formula; space group; case; method; result; experiment
GaSe; -; nanosheet, two monolayers stacked with a 180° twist, selenium above selenium; r2SCAN+D3(BJ); conduction band minimum below the vacuum level 3.61 eV; -
Hf2S2TeSe; P3m1; 1 + 1 superlattice; revPBE; DOS within ~0.4 eV of EF 0.170 states/eV per atom; -
AgLi; R-3m; (1+1) SL; DFT-PBEsol; volume per atom 15.7 Å³/atom; AgLi (Pm-3m): volume 15.90 Å³/atom (diffraction)
Al2AsPS4Se4; P-4; 2 + 2 superlattice; hybrid DFT (HSE06); computed bandgap 2.22 eV; -